DFT results

| formula | functional | volume [Å³/atom] | measured |
|---|---|---|---|
| perovskite rubidium calcium hydride | r2SCAN | 18.4 | volume 18.80 Å³/atom (diffraction) |